DFT results

HfZr2TiS8, neutral S vacancy (site 1 of 8) in a sheet, 36-atom host supercell by GGA-PBEsol -> work function Φ 5.25 eV
rhombohedral SrNiAl2 (space group R-3m), substitutional Pb on the Al site, 1 of 16 replaced by r²SCAN+SOC -> near-Fermi-level density of states (DOS, window half-width ≈ 0.4 eV) 0.579 states/eV per atom
delafossite ScCuO2 (space group R-3m), Te substituting for Cu, 1 in 7 by DD-PBE0 (remark: doubtful: the run may have ended in a false, metastable or unconverged electronic or spin state) -> theoretical largest eigenvalue gap in the neighborhood of the Fermi level 2.209 eV, cell spin magnetic moment 0.250 μ_B, largest single-site spin moment (m_max) 0.084 μ_B [experiment: undoped ScCuO2 (3-layer polytype, R-3m): optical gap = 3.88 eV (powder, UV-vis absorption spectra)]
monoclinic Sr2Ag (space group C2/m) by HSE -> near-Fermi-level density of states (DOS, window half-width ≈ 0.2 eV) 0.632 states/eV per atom
orthorhombic Ca2MgCoS4 (space group Pmm2) by GGA-PBEsol -> magnetic moment 0.12 μB per atom
Fe2MnGeN (space group I4/mcm), (100) surface, 5.1 Å film by HSE (remark: not the ground state) -> theoretical band-gap energy 0.00 eV
(001) triclinic AgCu3In surface (space group P-1), slab thickness = 18.2 Å by HSEsol -> near-Fermi-level density of states (DOS, window half-width ≈ 0.2 eV) 0.263 states/eV per atom
hexagonal CrRhNi6 (space group P-6m2) by GGA-PBEsol -> a-axis lattice constant 4.988 angstrom, unit-cell edge length c 4.065 angstrom
(10-10) rhombohedral RuIr3 surface (space group R-3m), slab thickness = 7.8 Å by r²SCAN -> surface formation energy 3.01 J/m2
(10-10) trigonal MgCd2Zn3S6 surface (space group P31m), slab thickness = 5.9 Å by HSE -> electron affinity 3.28 eV
trigonal Sn3Ge7Si2 (space group P3m1), neutral Ge vacancy (site 2 of 7), 36-atom cell, chemical potentials of the pure elements by r²SCAN -> formation energy 2.45 eV
orthorhombic Mg2NiGa8 (space group Cmmm) by HISS -> near-Fermi-level density of states (DOS, window half-width ≈ 0.4 eV) 0.289 states/eV per atom
ScIr2Ga4 (space group R-3m), (0001) surface, 13.8 Å film by vdW-DF-cx -> near-Fermi-level density of states (DOS, window half-width ≈ 0.2 eV) 0.529 states/eV per atom
rhombohedral BiInF6 (space group R-3) by GGA-PBEsol (remark: without LO-TO splitting) -> highest-frequency Γ mode without LO–TO splitting 552 1/cm
cubic Ti3Sn (space group Pm-3m), substitutional As on the Ti site, 1 of 24 replaced by optB88-vdW -> near-Fermi-level density of states (DOS, window half-width ≈ 0.4 eV) 1.367 states/eV per atom
tetragonal Sc2Pd2Sn (space group P4/mbm) by HSE -> near-Fermi-level density of states (DOS, window half-width ≈ 0.4 eV) 0.441 states/eV per atom
anti-CdI2-type dititanium oxide, substitutional Au on the Ti site, dopant: Au, 12.5% by GGA-PBEsol -> near-Fermi-level density of states (DOS, window half-width ≈ 0.4 eV) 0.620 states/eV per atom
(100) tetragonal SrRuRhP2 surface (space group I-4m2), slab thickness = 3.9 Å by r²SCAN -> surface formation energy 1.40 J/m2
orthorhombic Fe3NiB2 (space group Fmm2) by GGA-PBEsol -> average nearest-neighbor distance around Ni (CN = 15) 2.465 angstrom
Rh3Cu3Ag (space group Cmcm) by GGA-PBEsol -> mean atomic volume 13.1 Å3/atom
orthorhombic SrSb2Se4 (space group Fdd2), neutral Sb-on-Sr antisite defect, 28-atom cell, chemical potentials of the pure elements by SevenNet-l3i5 (machine-learned potential) (remark: doubtful) -> formation energy 3.95 eV
rhombohedral NaAl11N12 (space group R3), distant pair by GGA-PBEsol -> largest single-site spin moment (m_max) 0.303 μ_B
BaSiSe3 (space group C2/m) by rev-vdW-DF2 (remark: doubtful) -> orientationally averaged effective hole mass (harmonic average) 1.124 m₀
tetragonal CuCdHgAlS4 (space group I-4) by TASK -> theoretical band-gap energy 1.34 eV